Computed values

- Sc2In3AlN6 [P2/m]: SevenNet-l3i5 (machine-learned potential) formation energy -0.64 eV/atom
- monoclinic NbVW2 [P2/m, no. 10], -1.2% [010] uniaxial strain: PBE longest distance from W to its first shell of neighbours 3.233 Å, mean transverse strain 0.431 %
- cubic MgZnGa4O8 [F-43m, no. 216], (110) biaxial strain, ε = +2.4%: PBEsol+D3(BJ) computed smallest direct gap 2.292 eV [observed: unstrained MgZnGa4O8 (alloy, Fd-3m): band gap 4.75 eV (optical absorption)]
- monoclinic W2Se3S [Cm, no. 8], +3% (100) biaxial strain, out-of-plane dimension fixed: HSE06@PBE computed band gap 1.18 eV